Calculated properties

[r2SCAN+rVV10] KAlO2 [Pna21]: cell volume per atom = 14.3 A^3/atom [measured: KAlO2 (Pbca): volume = 14.35 Å³/atom (diffraction)]
[PBEsol] Cr3GeB4 [No. 47]: cell volume per atom = 8.5 A^3/atom
[r2SCAN] PtZn4 [No. 87]: cell volume per atom = 14.0 A^3/atom
[r2SCAN] Tl2AgAl3Si3O12 [No. 143]: cell volume per atom = 14.5 A^3/atom
[r2SCAN] GaSbO4 [P21/c]: cell volume per atom = 10.8 A^3/atom
[PBEsol] Ti3Re6Al [No. 38]: cell volume per atom = 14.6 A^3/atom
[r2SCAN+rVV10] MgP3Te [P21]: cell volume per atom = 26.3 A^3/atom
[r2SCAN] CuSi2 [No. 225], spin-restricted: cell volume per atom = 14.7 A^3/atom
[HSE06+D3] gallium selenide [No. 187]: cell volume per atom = 23.6 A^3/atom [measured: volume = 24.14 Å³/atom (diffraction)]
[r2SCAN] TiFeRuSi [No. 129]: cell volume per atom = 12.3 A^3/atom
[r2SCAN] In2AlN3 [Cmc21]: cell volume per atom = 13.6 A^3/atom
[r2SCAN] KAgTa2Si4O14 [No. 35]: cell volume per atom = 13.8 A^3/atom